DFT results

PET-MAD-S 1.6 (machine-learned potential) gives an indium-on-gallium substitution (In_Ga) in Al5Ga [P-6m2, hexagonal] (substituted fraction x = 1/4) an energy of substitution of 0.43 eV.
PBEsol+D3 predicts that an arsenic-on-selenium substitution (As_Se) (site 2 of 6) in Cd2MgSe3 [Cm, monoclinic] (substituted fraction x = 1/12) (remark: doubtful: the moment doesn't fit the electron count, so bands are partly filled on this k-mesh) has a total spin magnetic moment of the cell of 0.556 μB and a largest local spin magnetic moment μ_spin of 0.239 μB.
r2SCAN meta-GGA gives a copper-on-lead substitution (Cu_Pb) in TiPbLa2O6 [R3, rhombohedral] (substituted fraction x = 1/4) a total spin magnetic moment of the cell of 1 μB and a largest local spin magnetic moment μ_spin of 0.483 μB.
r2SCAN meta-GGA gives BiZr6Sb [Pm-3, cubic] a unit-cell edge length a of 5.649 Å.
DFT (PBEsol) predicts that a film, in (100) orientation, of ZrYAs (around 8 Å in thickness, indices relative to the ordered structure's axes, outermost Y exchanged for Dy) has a spin polarization near EF of -45.11 % and a largest local spin magnetic moment μ_spin of 4.636 μB.
When GeSe (orthorhombic (GeS-type, Pnma)) is measured, the ionisation energy is 5.47 eV (photoemission). MVS predicts that a 2D form of germanium selenide [R-3m, rhombohedral] (layer count 3) (remark: doubtful) has an ionization potential (IP) of 3.91 eV.
optB88-vdW gives a calcium iridate(0001) slab [R-3, rhombohedral] (14.5 Å slab) a net magnetic moment μ of 0.20 μB per atom.
PET-OMat-S+D3(BJ) (machine-learned potential) gives InGaS3 [Cc] a mean atomic volume of 23.6 Å³ per atom.